Simulation summary

[DFT-LDA] AlSb (space group P3m1), neutral H interstitial, under +2.25% of biaxial strain in the (0001) plane, 36-atom cell, Sb-rich (remark: doubtful): formation energy = 1.10 eV
[DFT (PBE)] SrPd2As2 (space group P4/mmm): density of states within about 0.4 eV of the Fermi level = 0.426 states/eV per atom
[optB88-vdW] hexagonal Re₃Ni (space group P6₃/mmc, No. 194): density of states within about 0.2 eV of the Fermi level = 0.426 states/eV per atom
[DFT (PBEsol)] CrRu2Si (space group Fm-3m), (110) surface, 8.3 Å film (remark: not the ground state): work function = 4.79 eV
[r2SCAN+D3(BJ)-ATM] orthorhombic Cd₅SSe₄ (space group Imm2, No. 44) (remark: doubtful: it includes the strain energy of another functional's geometry): formation energy = -0.76 eV/atom
[DFT (PBE)] monoclinic WMoO₆ (space group Pc, No. 7): formation energy = -2.05 eV/atom
[DFT-LDA] monoclinic YNbO₄ (space group P2/c, No. 13), point defect Mo_Nb, site fraction 1/4: net spin moment of the cell = 1 μB, largest spin moment on one atom = 0.727 μB
[revPBE] monoclinic AlNbO4 (space group C2/m), (100) surface, 5.8 Å film (remark: doubtful: it includes the strain energy of another functional's geometry): surface energy = 0.53 J/m2
[r2SCAN meta-GGA] P, point defect Sb_P in a sheet, x_Sb = 12.5%: height between the outermost atoms = 1.592 Å, mean distance from the doped site to its 3 nearest neighbours = 2.542 Å, change in area per atom = 5.928 %
[r2SCAN meta-GGA] (0001) trigonal Au₂Ag surface (space group P-3m1, No. 164), 14.1 Å thick film: surface energy = 0.75 J/m2
[DFT (PBE)] AlBP2 (space group P-4m2), Si substituting for P, 1 in 16 (remark: doubtful): net spin moment of the cell = 0.328 μB, largest spin moment on one atom = 0.034 μB
[DFT (PBEsol)] monoclinic SiSn (space group Cm, No. 8), neutral point defect V_Si (site 2 of 5), 30-atom simulation cell: mean outward shift of the defect site's first shell of neighbours = -0.384 Å, largest shift of a host atom = 1.735 Å
[DFT (PBE)] α-cristobalite-like CO2 (space group P41212), (100) surface, 4.1 Å film: electron affinity = 3.37 eV
[PET-MAD-S 1.6 (machine-learned potential)] rhombohedral Hg₄ZnS₅ (space group R3m, No. 160): volume = 24.7 Å³/atom
[DFT (PBEsol)] AgTlTe (space group Pnma): volume = 26.8 Å³/atom; vs measured: volume 27.44 Å³/atom (diffraction)
[optB88-vdW] trigonal AuZnGa (space group P31m, No. 157), point defect Cu_Au (next to 6 Ga and 3 Zn), site fraction 1/9 (remark: doubtful: it includes the strain energy of another functional's geometry): substitution energy = 0.35 eV
[DFT (PBE)] orthorhombic GeSiO₄ (space group Cmmm, No. 65), point defect Sb_Si, site fraction 1/4: lattice constant a = 6.347 Å, lattice constant b = 6.332 Å, lattice constant c = 2.889 Å, mean distance from the doped site to its 6 nearest neighbours = 2.042 Å, change in volume per atom = 8.399 %
[DFT (PBE)] InAl3 (space group Pmmm), (110) surface, 7.2 Å film: work function = 4.04 eV
[DFT-LDA] tetragonal LiFeP (space group P4/nmm, No. 129), point defect Pt_Fe, site fraction 1/8 (remark: doubtful: it includes the strain energy of another functional's geometry): substitution energy = 0.15 eV
[r2SCAN+rVV10] CoWP (space group Pnma), (001) surface, 10.1 Å film: density of states within about 0.2 eV of the Fermi level = 0.586 states/eV per atom
[DFT (PBEsol)] (001) rutile-type CaBr₂ surface, 6.6 Å thick film: ionization energy = 5.82 eV
[DFT (PBE)] PtSSe (space group C2/m), Sb substituting for Pt (next to 2 S and 4 Se), 12.5% Sb (remark: doubtful): density of states within about 0.4 eV of the Fermi level = 0.239 states/eV per atom
[PBEsol+D3(BJ)] InBi, slab cut parallel to the (100) plane, thickness ~10 Å, Sb replacing the outermost Bi atoms: density of states within about 0.2 eV of the Fermi level = 0.349 states/eV per atom
[DFT-LDA] Cd6SeSTe4 (space group Cm) (remark: doubtful: it includes the strain energy of another functional's geometry): energy of mixing from Cd3STe2 and Cd3SeTe2 in the Cm structure = 0.027 meV/atom
[DFT (PBE)] tetragonal YSc₂GaN₄ (space group I-4m2, No. 119): lattice constant a = 4.613 Å, lattice constant c = 9.095 Å, density = 5.227 g/cm³, mean distance to the nearest neighbour = 2.244 Å, mean distance from Y to its 6 nearest neighbours = 2.322 Å
[DFT (PBEsol)] monoclinic CaMgC₂N₄ (space group C2/m, No. 12), point defect Na_Ca, site fraction 1/4: lattice constant a = 9.874 Å, lattice constant b = 3.401 Å, lattice constant c = 6.037 Å, mean distance from the doped site to its 6 nearest neighbours = 2.460 Å, change in volume per atom = -0.543 %
[PBE0@PBE] rhombohedral Zn₂SeTe (space group R3m, No. 160): calculated smallest direct gap = 1.986 eV; vs measured: ZnSe0.5Te0.5 (alloy, F-43m): band gap 2.3 eV
[HSE06 hybrid DFT] ZrSnSe₄, neutral point defect V_Sn in a sheet, 36-atom simulation cell: electron affinity = 5.60 eV
[DFT (PBEsol)] rock-salt PbTe (space group Fm-3m), (110) surface, 18.2 Å film: ionization energy = 4.72 eV; vs measured: PbTe (Fm-3m): ionisation energy 4.9 eV (photoemission threshold)
[DFT-LDA] rhombohedral CdCl₂ (space group R-3m, No. 166): calculated smallest direct gap = 3.288 eV; vs measured: band gap 6.4 eV (single crystal, near-normal-incidence reflectance)
[r2SCAN+D3(BJ)-ATM] monoclinic HfGeSi₄N₈ (space group Pm, No. 6) (remark: doubtful): mean electron effective mass = 0.99 m_e
[revPBE] (010) alpha-SnS surface (space group Pnma, No. 62), 6.0 Å thick film: ionization energy = 5.02 eV; vs measured: SnS (Pnma): ionisation energy 4.71 eV (single crystal, 300 K, XPS)